Within HSE06, Cs3Sr2H7 (I4/mmm) is found to have a calculated direct gap Eg^dir of 3.81 eV.
strontium zinc oxide (Pnma) was studied in HSE06, where its calculated direct gap Eg^dir equals 3.85 eV. In experiments on SrZnO2 (Pnma), the band gap is 3.95 eV (nanostructure, optical absorption edge).
Within HSE06, ZnAlBS4 (I-4) is found to have a calculated direct gap Eg^dir of 4.09 eV.
CBTSe (Ama2) was studied in HSE06, where its calculated direct gap Eg^dir equals 1.54 eV. As measured, BaCu2SnSe4 (Ama2) has a band gap of 1.72 eV (orthorhombic).
Within HSE06, zirconium molybdate phosphate (Pbcn) is found to have a calculated direct gap Eg^dir of 4.84 eV, a calculated Eg (with SOC) of 4.83 eV, a crystal density of 3.29 g/cm³ and a decomposition energy ΔEd (compound minus competing phases) of -24 meV/atom.
Within HSE06, BaCaSn (Pnma) is found to have a calculated direct gap Eg^dir of 0.69 eV.
rhombohedral perovskite lanthanum aluminate was studied in HSE06, where its calculated direct gap Eg^dir equals 5.52 eV, its calculated Eg (with SOC) equals 5.48 eV, its crystal density equals 6.55 g/cm³ and its decomposition energy ΔEd (compound minus competing phases) equals -44 meV/atom. Experimentally, it has a band gap of 5.6 eV (single crystal, optical measurement), a band gap of 5.6 eV (perovskite) and a density of 6.532 g/cm³ (perovskite, from unit-cell volume).
Within HSE06, Ba3ScBi3 (Cmce) is found to have a calculated direct gap Eg^dir of 1.24 eV.
Zn5SeS4 (I-4m2) was studied in HSE06, where its calculated direct gap Eg^dir equals 3.09 eV and its calculated Eg (with SOC) equals 3.01 eV.
CdIn4As4Se (R3m) was studied in r2SCANh, where its calculated direct gap Eg^dir equals 0.54 eV, its crystal density equals 5.57 g/cm³ and its decomposition energy ΔEd (compound minus competing phases) equals 8 meV/atom.
CuMg2InSe4 (Cm) was studied in HSE06, where its calculated direct gap Eg^dir equals 1.00 eV.
bismuth oxyselenide (I4/mmm) was studied in HSE06, where its calculated direct gap Eg^dir equals 2.13 eV.
Within HSE06, SrCaGa4O8 (P2_1/c) is found to have a calculated direct gap Eg^dir of 4.88 eV, a calculated Eg (with SOC) of 4.88 eV, a crystal density of 4.56 g/cm³ and a decomposition energy ΔEd (compound minus competing phases) of 7 meV/atom.
GdBiBr6 (C2) was studied in HSE06, where its calculated direct gap Eg^dir equals 4.43 eV.
Within HSE06, Ca2VO3 (P-3m1) is found to have a calculated direct gap Eg^dir of 3.07 eV.
BiScO4 (Cmmm) was studied in HSE06, where its calculated direct gap Eg^dir equals 1.80 eV.
YInS3 (P2_1/m) was studied in HSE06, where its calculated direct gap Eg^dir equals 3.04 eV and its calculated Eg (with SOC) equals 2.99 eV.
Within HSE06, GST-427 (R-3m) is found to have a calculated direct gap Eg^dir of 0.54 eV and a calculated Eg (with SOC) of 0.28 eV.
AgPS (Pnma) was studied in HSE06, where its calculated direct gap Eg^dir equals 1.05 eV.
Within HSE06, corundum-type indium oxide is found to have a calculated direct gap Eg^dir of 2.74 eV and a calculated Eg (with SOC) of 2.73 eV. In the lab, it shows a band gap of 3.0 eV (corundum type, approximate). In the lab, In2O3 (Ia-3) shows a band gap of 2.7 eV.
Within HSE06, PrSeBr (P21/c) (remark: 4f levels left out) is found to have a calculated direct gap Eg^dir of 3.05 eV and a calculated Eg (with SOC) of 2.96 eV.
Within HSE06, Ba3SbP (P21/c) is found to have a calculated direct gap Eg^dir of 1.36 eV and a calculated Eg (with SOC) of 1.28 eV.
CaBiTaO5 (Pbca) was studied in HSE06, where its calculated direct gap Eg^dir equals 4.38 eV, its crystal density equals 7.35 g/cm³ and its decomposition energy ΔEd (compound minus competing phases) equals 22 meV/atom.
Within r2SCAN+rVV10, ZrSnO4 (C2/c) is found to have a calculated direct gap Eg^dir of 4.16 eV.